Simulation summary

Task: estimate the r²SCAN result for ZrAg5 in P-62m, hexagonal.
Answer: phonon-limited basal-plane resistivity at 300 K 20.17 μΩ·cm, ρph(300 K) along c 32.83 μΩ·cm, total EPC strength λ 0.401 and mean free path le of conduction electrons at 300 K 5.752 nm

Q: What does r²SCAN give for Mg2ScZn in P4mm, tetragonal?
A: The phonon-limited basal-plane resistivity at 300 K is 16.36 μΩ·cm, the ρph(300 K) along c is 19.51 μΩ·cm, the total EPC strength λ is 0.325 and the mean free path le of conduction electrons at 300 K is 7.678 nm.

Q: What does GGA-PBEsol give for ZrAlC2 in P4/mmm?
A: The phonon-limited basal-plane resistivity at 300 K is 39.09 μΩ·cm, the ρph(300 K) along c is 14.49 μΩ·cm, the total EPC strength λ is 0.893, the mean free path le of conduction electrons at 300 K is 4.273 nm and the frequency of the lowest Γ-point optical mode (negative values denote imaginary frequencies) is 79.88 cm^-1.

Q: What does GGA-PBEsol give for TiMo5Sb2 in P-4m2, tetragonal (keeping the TiV5Sb2 lattice)?
A: The phonon-limited basal-plane resistivity at 300 K is 13.14 μΩ·cm, the ρph(300 K) along c is 16.58 μΩ·cm, the total EPC strength λ is 0.387 and the mean free path le of conduction electrons at 300 K is 7.453 nm.

Q: What does r²SCAN give for Sc2SnC in R-3m, rhombohedral?
A: The phonon-limited basal-plane resistivity at 300 K is 22.69 μΩ·cm, the ρph(300 K) along c is 109.9 μΩ·cm, the total EPC strength λ is 0.408 and the mean free path le of conduction electrons at 300 K is 6.175 nm.

Task: estimate the GGA-PBEsol result for ZrMo2N3 in P-6m2, hexagonal (keeping the ZrNb2N3 lattice) (remark: doubtful).
Answer: phonon-limited basal-plane resistivity at 300 K 65.64 μΩ·cm, ρph(300 K) along c 510.0 μΩ·cm, total EPC strength λ 1.329 and mean free path le of conduction electrons at 300 K 1.775 nm

Task: estimate the GGA-PBEsol result for YCuAs in P63/mmc.
Answer: phonon-limited basal-plane resistivity at 300 K 31.02 μΩ·cm, ρph(300 K) along c 43.72 μΩ·cm, total EPC strength λ 0.437 and mean free path le of conduction electrons at 300 K 4.417 nm

Q: What does r²SCAN give for Zr2AuGa in P4/mmm, tetragonal?
A: The phonon-limited basal-plane resistivity at 300 K is 28.13 μΩ·cm, the ρph(300 K) along c is 59.71 μΩ·cm, the total EPC strength λ is 0.722 and the mean free path le of conduction electrons at 300 K is 4.067 nm.

Q: What does r²SCAN give for ScZrRuCu in P4mm?
A: The phonon-limited basal-plane resistivity at 300 K is 33.20 μΩ·cm, the ρph(300 K) along c is 22.83 μΩ·cm, the total EPC strength λ is 0.640 and the mean free path le of conduction electrons at 300 K is 4.702 nm.

Task: estimate the GGA-PBEsol result for TiV5Sb2 in P-4m2 (remark: doubtful).
Answer: phonon-limited basal-plane resistivity at 300 K 149.1 μΩ·cm, ρph(300 K) along c 120.2 μΩ·cm, total EPC strength λ 0.996 and mean free path le of conduction electrons at 300 K 1.254 nm

Q: What does r²SCAN give for MoNb6Pd in I4/mmm, tetragonal?
A: The phonon-limited basal-plane resistivity at 300 K is 20.11 μΩ·cm, the ρph(300 K) along c is 32.44 μΩ·cm, the total EPC strength λ is 0.511 and the mean free path le of conduction electrons at 300 K is 5.611 nm.

Q: What does r²SCAN give for LaRu2GeAs in I4mm?
A: The phonon-limited basal-plane resistivity at 300 K is 45.62 μΩ·cm, the ρph(300 K) along c is 15.17 μΩ·cm, the total EPC strength λ is 0.352 and the mean free path le of conduction electrons at 300 K is 6.836 nm.

Q: What does r²SCAN give for YNi2Ge in P63/mmc, hexagonal?
A: The phonon-limited basal-plane resistivity at 300 K is 12.14 μΩ·cm, the ρph(300 K) along c is 34.92 μΩ·cm, the total EPC strength λ is 0.375 and the mean free path le of conduction electrons at 300 K is 7.363 nm.

Task: estimate the r²SCAN result for IrAl5 in I4/mcm.
Answer: phonon-limited basal-plane resistivity at 300 K 54.08 μΩ·cm, ρph(300 K) along c 62.09 μΩ·cm, total EPC strength λ 0.355 and mean free path le of conduction electrons at 300 K 6.232 nm

Q: What does r²SCAN give for HfV3B8 in P6/mmm, hexagonal?
A: The phonon-limited basal-plane resistivity at 300 K is 8.926 μΩ·cm, the ρph(300 K) along c is 17.77 μΩ·cm, the total EPC strength λ is 0.299 and the mean free path le of conduction electrons at 300 K is 10.54 nm.

Q: What does r²SCAN give for LaNiCuSi in P63mc, hexagonal (keeping the SrNiCuSi lattice)?
A: The phonon-limited basal-plane resistivity at 300 K is 38.07 μΩ·cm, the ρph(300 K) along c is 92.39 μΩ·cm, the total EPC strength λ is 0.836 and the mean free path le of conduction electrons at 300 K is 3.199 nm.

Task: estimate the GGA-PBEsol result for YIr in P63/mmc, hexagonal.
Answer: phonon-limited basal-plane resistivity at 300 K 82.95 μΩ·cm, ρph(300 K) along c 25.73 μΩ·cm, total EPC strength λ 0.933 and mean free path le of conduction electrons at 300 K 2.943 nm

Task: estimate the r²SCAN result for MgTi in P-6m2 (remark: doubtful).
Answer: phonon-limited basal-plane resistivity at 300 K 28.91 μΩ·cm, ρph(300 K) along c 798.6 μΩ·cm, total EPC strength λ 0.573 and mean free path le of conduction electrons at 300 K 8.175 nm

Task: estimate the r²SCAN result for Ti3AuN2 in P63/mmc, hexagonal.
Answer: phonon-limited basal-plane resistivity at 300 K 40.39 μΩ·cm, ρph(300 K) along c 47.41 μΩ·cm, total EPC strength λ 0.703 and mean free path le of conduction electrons at 300 K 2.909 nm

Task: estimate the GGA-PBEsol result for AlB2-type NbB2 in P6/mmm.
Answer: phonon-limited basal-plane resistivity at 300 K 8.572 μΩ·cm, ρph(300 K) along c 8.314 μΩ·cm, total EPC strength λ 0.683 and mean free path le of conduction electrons at 300 K 7.735 nm
In experiments on it, the resistivity is 12 μΩ cm (293 K), the resistivity is 32 μΩ cm (AlB2 type, 298 K) and the electron–phonon coupling constant is 0.36 (polycrystal, by McMillan's formula, McMillan formula from calorimetric Tc and Debye temperature).

Q: What does r²SCAN give for CaScSb in P4/nmm, tetragonal (remark: doubtful)?
A: The phonon-limited basal-plane resistivity at 300 K is 86.13 μΩ·cm, the ρph(300 K) along c is 90.50 μΩ·cm, the total EPC strength λ is 0.298 and the mean free path le of conduction electrons at 300 K is 5.152 nm.

Q: What does GGA-PBEsol give for YTiPt in P4/nmm, tetragonal (keeping the YScPt lattice)?
A: The phonon-limited basal-plane resistivity at 300 K is 51.38 μΩ·cm, the ρph(300 K) along c is 101.3 μΩ·cm, the total EPC strength λ is 0.539 and the mean free path le of conduction electrons at 300 K is 2.589 nm.

Task: estimate the GGA-PBEsol result for RuRh in P4/nmm, tetragonal.
Answer: phonon-limited basal-plane resistivity at 300 K 7.366 μΩ·cm, ρph(300 K) along c 9.617 μΩ·cm, total EPC strength λ 0.541 and mean free path le of conduction electrons at 300 K 5.988 nm

Q: What does GGA-PBEsol give for MAX-phase Ti2GaN?
A: The phonon-limited basal-plane resistivity at 300 K is 19.98 μΩ·cm, the ρph(300 K) along c is 21.20 μΩ·cm, the total EPC strength λ is 0.256 and the mean free path le of conduction electrons at 300 K is 8.621 nm.

Task: estimate the GGA-PBEsol result for YHfZr in P3m1 (remark: doubtful).
Answer: phonon-limited basal-plane resistivity at 300 K 79.01 μΩ·cm, ρph(300 K) along c 81.22 μΩ·cm, total EPC strength λ 1.352 and mean free path le of conduction electrons at 300 K 1.358 nm

Q: What does r²SCAN give for Y3Mg2In in P4/mmm, tetragonal?
A: The phonon-limited basal-plane resistivity at 300 K is 36.89 μΩ·cm, the ρph(300 K) along c is 52.26 μΩ·cm, the total EPC strength λ is 0.335 and the mean free path le of conduction electrons at 300 K is 4.487 nm.

Q: What does r²SCAN give for Ti3AlN2 MAX phase (keeping the Ti3GaN2 lattice)?
A: The phonon-limited basal-plane resistivity at 300 K is 50.16 μΩ·cm, the ρph(300 K) along c is 65.83 μΩ·cm, the total EPC strength λ is 0.474 and the mean free path le of conduction electrons at 300 K is 3.877 nm.

Q: What does r²SCAN give for HfTi3Ga2N2 in P3m1, trigonal?
A: The phonon-limited basal-plane resistivity at 300 K is 21.73 μΩ·cm, the ρph(300 K) along c is 50.71 μΩ·cm, the total EPC strength λ is 0.322 and the mean free path le of conduction electrons at 300 K is 7.200 nm.

Q: What does r²SCAN give for AlSc2Hf in P4/mmm, tetragonal?
A: The phonon-limited basal-plane resistivity at 300 K is 37.42 μΩ·cm, the ρph(300 K) along c is 67.42 μΩ·cm, the total EPC strength λ is 0.490 and the mean free path le of conduction electrons at 300 K is 3.409 nm.

Task: estimate the r²SCAN result for Zr2CTe in P63/mmc, hexagonal.
Answer: phonon-limited basal-plane resistivity at 300 K 15.98 μΩ·cm, ρph(300 K) along c 23.00 μΩ·cm, total EPC strength λ 0.175 and mean free path le of conduction electrons at 300 K 17.08 nm

Task: estimate the r²SCAN result for Zr3MoAu2 in P4/mmm.
Answer: phonon-limited basal-plane resistivity at 300 K 52.79 μΩ·cm, ρph(300 K) along c 71.66 μΩ·cm, total EPC strength λ 0.847 and mean free path le of conduction electrons at 300 K 2.481 nm

Task: estimate the GGA-PBEsol result for T′-lanthanum copper oxide (biaxially strained by -2% in the (001) plane).
Answer: phonon-limited basal-plane resistivity at 300 K 11.78 μΩ·cm, total EPC strength λ 0.134 and mean free path le of conduction electrons at 300 K 23.02 nm